Computed values

[TM] Pd2Te3 [R-3m]: density of states within about 0.2 eV of the Fermi level = 0.376 states/eV per atom
[PBEsol] YGaCl6 [Fm-3m] (remark: without LO-TO splitting): highest zone-center phonon = 355 cm-1
[HSE06+D3(BJ)] C12H10CuN12 [P-1], biaxially strained by -0.75% in the (001) plane: magnetic moment = 0.03 μB/atom
[PET-OMat-S (machine-learned potential)] VSnGe [P3_112]: volume = 17.3 Å³/atom
[PBEsol] high-pressure clinoenstatite (MgSiO3) [C2/c]: volume = 10.1 Å³/atom [expt.: MgSiO3 (Pbca): volume = 10.41 Å³/atom (diffraction)]
[HSE06] BeZnTe2 [Pna2_1]: theoretical band gap = 2.75 eV
[r2SCAN] Al4B3As7 [Imm2]: longitudinal speed of sound in a polycrystal = 6.541 km/s, transverse speed of sound in a polycrystal = 3.916 km/s, elastic Debye temperature = 486.1 K
[rVV10] neon [Im-3m], biaxially strained by +1% in the (001) plane (remark: doubtful: two programs disagree under rVV10): volume = 16.9 Å³/atom
[PBEsol] Sr4Si3O10 [I4/mmm]: electron effective mass = 0.45 m_e
[HSE06] MgSiB4 [Cmmm]: theoretical band gap = 0.00 eV
[r2SCAN+D4] C6Al2Cl10N2S4 [P-1], under an applied pressure of 1.5 GPa: hole mass (harmonic mean over directions) = 3.125 m_e
[r2SCAN] CsSbTe2 [R3m]: elastic constant C33 = 51.33 GPa, elastic constant C44 = 16.80 GPa, Poisson's ratio (Hill average) = 0.270, longitudinal speed of sound in a polycrystal = 2.969 km/s, transverse speed of sound in a polycrystal = 1.666 km/s, elastic Debye temperature = 161.5 K
[PBEsol] CaMnF6 [C2/m]: formation energy = -2.94 eV/atom
[EAM (force field)] Ta2W9Mo [P-3m1], biaxially strained by +0.8% in the (11-20) plane: volume = 16.3 Å³/atom
[BEEF-vdW] Ta4Rh [I4/m], biaxially strained by -3% in the (001) plane: density of states within about 0.2 eV of the Fermi level = 0.707 states/eV per atom
[LDA] B4N2PAs [Cm] (remark: doubtful: it includes the strain energy of another functional's geometry): formation energy = -0.20 eV/atom
[SevenNet-l3i5 (machine-learned potential)] cobalt(II) metaphosphate [P-31m] (remark: not the ground state; without LO-TO splitting): highest zone-center phonon = 803 cm-1
[r2SCAN] Sr2TeSeV4O16 [C2/m]: lattice constant a = 16.82 Å, lattice constant b = 5.721 Å, lattice constant c = 8.593 Å, density = 3.850 g/cm³, mean distance to the nearest neighbour = 1.806 Å, β of the conventional cell = 118.6 °
[PBEsol] Ba3Nb2TiO9 [P-3m1], under an applied pressure of 10 GPa: volume = 12.5 Å³/atom
[optPBE-vdW] La2Y3LuO9 [P3m1], biaxially strained by -1.6% in the (10-10) plane: theoretical smallest direct gap = 4.025 eV
[HSE06+D3(BJ)] Hf2VS2Se4 [Cm], biaxially strained by -1% in the (001) plane: theoretical band gap = 0.00 eV
[rev-vdW-DF2] rhombohedral S [R-3], -2.25% biaxial strain in the (11-20) plane: median energy of the optical transitions = 4.636 eV, energy relative to the unstrained cell = 2.612 meV/atom, mean in-plane stress, positive in tension = -0.797 GPa
[PBEsol] Ba5YC6 [C2/m]: density of states within about 0.4 eV of the Fermi level = 1.137 states/eV per atom
[HSE06] CaFePdGe2 [I-4m2] (remark: not the ground state): magnetic moment = 0.64 μB/atom